formula	symmetry	system	measured	theory	remark	result
Ba2SnZrO6	P4/mmm	-	-	PBEsol	-	bulk modulus B_0 158 GPa
Al1 B2 N3	R32	-	-	HSE06	-	calculated band-gap energy 2.52 eV
BaZrO3	P4mm	on the lattice of PbZrO3	unstrained BaZrO3 (cubic perovskite, Pm-3m): smallest direct gap 4.86 eV (UV-visible transmittance)	r2SCAN	-	calculated direct band gap 3.887 eV
Mo1 Se2	-	isolated sheet, +1% biaxial strain in its plane	-	LDA	-	strain energy 2.699 meV atom⁻¹; average in-plane stress (tensile positive) 1.450 N/m
Co2 Mn2 N1	P4/mmm	-1% biaxial strain in the (110) plane	-	PET-OMat-S (machine-learned potential)	-	atomic volume 10.5 Å³/atom
Cu2HfWO6	R-3	-	-	PBEsol	-	atomic volume 11.1 Å³/atom
Ruddlesden-Popper Ba2SnO4	-	-	volume 16.17 Å³/atom (diffraction)	rigid-ion Morse (force field)	-	atomic volume 16.4 Å³/atom
Ti8C5	R-3m	-2.25% biaxial strain in the (0001) plane	-	PBE	-	atomic volume 12.0 Å³/atom
Rb3NbO8	I-42m	-	a = 7.061, c = 8.063 Å (single crystal, single-crystal X-ray diffraction)	PBE	-	lattice constant a 7.176 angstrom; cell length c 8.268 angstrom; density 3.723 g/cm^3; average distance from each atom to its closest neighbor 1.888 angstrom
MoWSe4	P-3m1	-1.2% uniaxial strain along [11-20]	Mo0.5W0.5Se2 (monolayer, P63/mmc): optical gap 1.57 eV (monolayer, 300 K, photoluminescence)	PBE+D3(BJ)	-	calculated band-gap energy 0.76 eV
Al2 La1 O12 Y5	Cm	-	-	PBEsol	-	calculated band-gap energy 4.31 eV
Ca2CoO3F	Cmme	-	-	r2SCAN	-	magnetization M 0.00 μB/atom
Mn1 O5 Si1 Tl2	P4/nmm	-	-	r2SCAN	-	magnetization M 0.00 μB/atom
Nb2 O6 Sr1 Ta1	Amm2	+0.8% uniaxial strain along [001]	-	SevenNet-l3i5 (machine-learned potential)	-	atomic volume 13.2 Å³/atom
Fe1 Ir1 Mn1 Ni5	Pmm2	-	-	PET-OMat-S (machine-learned potential)	-	heat of formation -0.10 eV/atom
ordered Sn0.25Ge0.75O2	Immm	-0.8% uniaxial strain along [010]	-	PBE+D3(BJ)	-	direction-averaged hole mass m_h (harmonic mean) 1.350 m_e
cubic SrF2	Fm-3m	+1% biaxial strain in the (110) plane	-	WC	-	strain energy 1.289 meV atom⁻¹; average in-plane stress (tensile positive) 1.305 GPa
Ga3NSb2	P3m1	-	-	PBE	-	DOS near E_F (about ±0.2 eV) 0.240 states/eV per atom
As1 In3 P2	P3m1	-	-	GW (G₀W₀@PBE)	-	calculated band-gap energy 0.60 eV
cubic CsPbCl3	Pm-3m	-	-	PET-OMAD-S (machine-learned potential)	-	heat of formation -1.54 eV/atom
Al5 Cu1	P-3m1	on the lattice of TiAl5	-	PET-MAD-S 1.6 (machine-learned potential)	-	Hill shear modulus 14.75 GPa; Young's modulus E in the Hill approximation 41.40 GPa; single-crystal elastic constant C11 98.27 GPa; single-crystal elastic constant C12 57.47 GPa; single-crystal elastic constant C13 53.81 GPa; single-crystal elastic constant C33 117.9 GPa
ordered Hg0.375Zn0.625S	P3m1	+3% biaxial strain in the (0001) plane, other dimensions held	-	GLLB-SC	-	calculated direct band gap 1.287 eV
Ni1 P1 S3	C2/m	+3% biaxial strain in the (001) plane	unstrained Ni1 P1 S3 (monoclinic, C2/m): band gap 1.6 eV (approximate)	PBE0	-	calculated band-gap energy 3.42 eV
Os1 Pt2	Immm	-	-	r2SCAN	doubtful: it includes the strain energy of another functional's geometry	heat of formation 0.16 eV/atom
Cr1 Ni5 O8	R-3m	-	-	PBE+U	-	magnetization M 0.71 μB/atom
GeSi3	P-4m2	on the lattice of SnSi3	-	RPBE	-	calculated direct band gap 0.803 eV
Pb1 Si9	R3m	at 2 GPa	-	PBE	-	atomic volume 21.5 Å³/atom
Re1 S4 Se4 Sn3	P3m1	at 4 GPa	-	optB88-vdW	-	DOS near E_F (about ±0.4 eV) 0.394 states/eV per atom
cubic SbRb3	Fm-3m	-	-	r2SCAN	-	direction-averaged hole mass m_h (harmonic mean) 0.971 m_e
Nb2W2Mo	I4/mmm	+1.5% biaxial strain in the (001) plane	-	LDA (VWN)	-	DOS near E_F (about ±0.2 eV) 0.548 states/eV per atom
LaKO2	R-3m	at 10 GPa	-	HSE06+D3(BJ)	-	calculated band-gap energy 2.49 eV
ordered Mg0.5Zn0.5O	P3m1	-4.5% biaxial strain in the (0001) plane	-	PBEsol	-	total (electronic + ionic) dielectric constant 7.1